Simulation summary

When paraelectric lithium niobate [R-3c, #167] (biaxially strained by +3% in the (0001) plane, cell otherwise fixed) is calculated with HSE06@PBE, the calculated smallest valence-to-conduction band gap at the same k-point is 4.527 eV. In the lab, unstrained LiNbO3 (R3c) shows a smallest direct gap of 3.9 eV (single crystal, 298 K, direct transition).

When Zr2CaBaO6 [P4/mmm, #123] (lattice parameters set to SrCaZr2O6 values) is calculated with DFT-PBE, the calculated smallest valence-to-conduction band gap at the same k-point is 3.585 eV.

We ran HSE06@PBE on NaH2N [I-4, #82] (under an applied pressure of 2 GPa) and found that its calculated smallest valence-to-conduction band gap at the same k-point is 3.704 eV.

We ran HSE06@PBE on monoclinic HfO2 [P21/c] and found that its calculated smallest valence-to-conduction band gap at the same k-point is 5.932 eV. Experiment gives it a smallest direct gap of 5.61 eV (monoclinic, powder, 300 K, diffuse reflectance).